First-principles data

Calculations on K<sub>5</sub>MnZrNbO<sub>5</sub>F<sub>6</sub> (P-42<sub>1</sub>m, tetragonal) with PBEsol+U (remark: without LO-TO splitting) yield a maximum zone-center phonon frequency (no LO-TO splitting) of 845 cm-1.
Calculations on zinc-blende lithium chloride with HSE yield a maximum phonon frequency ω<sub>max</sub> at Γ (HSE06, no NAC) of 312 cm-1, a band strength A of the most intense infrared absorption with the HSE06 hybrid functional of 534 km/mol per formula unit, a HSE06 total integrated infrared absorption intensity per unit volume of 12.97 km/mol per Å³, a strongest IR line intensity normalized to the sum of all IR intensities, calculated with HSE06 of 100 % and a HSE06 frequency of the most intense IR mode of 312 cm-1. Experimentally, LiCl (Fm-3m) has a highest zone-centre phonon of 201 cm⁻¹ (film, far-infrared transmission).
With TASK, we obtain for BeSiSb<sub>2</sub> (Pna2<sub>1</sub>, orthorhombic) a theoretical E<sub>g</sub>^dir − E<sub>g</sub> (TASK) of 0.27 eV.
With HSE, we obtain for ZnTiN<sub>2</sub> (zinc titanium nitride) (I-42d, tetragonal) a theoretical smallest direct gap of 3.70 eV.